DFT results

compound  symmetry  functional  result  expt.
molybdomenite (lead selenite)  -  HSE06  electronic permittivity 4.13; refractive index 2.03; birefringence 0.120; reflectance below the gap 0.116; electronic polarisability 9.73 Å³ per formula unit  refractive index = 2.14 (mineral optics)
Zn3GeTe2F6  C2  r2SCAN  electronic permittivity 4.51; ionic permittivity 5.46; refractive index 2.12; birefringence 0.263; reflectance below the gap 0.130; electronic polarisability 26.3 Å³ per formula unit  -
PtCaP2O7  Imma  HSE06  electronic permittivity 3.32; refractive index 1.82; birefringence 0.228; reflectance below the gap 0.085; electronic polarisability 14.5 Å³ per formula unit  -
hexagonal FeInO3  P63/mmc  HSE06  electronic permittivity 4.74; refractive index 2.18; birefringence 0.008; reflectance below the gap 0.137; electronic polarisability 7.83 Å³ per formula unit  -
paramelaconite (Cu4O3)  -  PBEsol+U  electronic permittivity 7.07; ionic permittivity 1.48; refractive index 2.66; birefringence 0.086; reflectance below the gap 0.206; electronic polarisability 13.3 Å³ per formula unit  -
Zn3CdTe4  P-43m  HSE06  electronic permittivity 7.29; refractive index 2.70; birefringence 0.000; reflectance below the gap 0.211; electronic polarisability 38.4 Å³ per formula unit  -
low-temperature 2H-barium manganite  -  HSE06  electronic permittivity 4.52; refractive index 2.13; birefringence 0.494; reflectance below the gap 0.130; electronic polarisability 8.89 Å³ per formula unit  -
europium borate  P-1  PBEsol+U  electronic permittivity 3.79; ionic permittivity 8.95; refractive index 1.95; birefringence 0.144; reflectance below the gap 0.103; electronic polarisability 6.65 Å³ per formula unit  -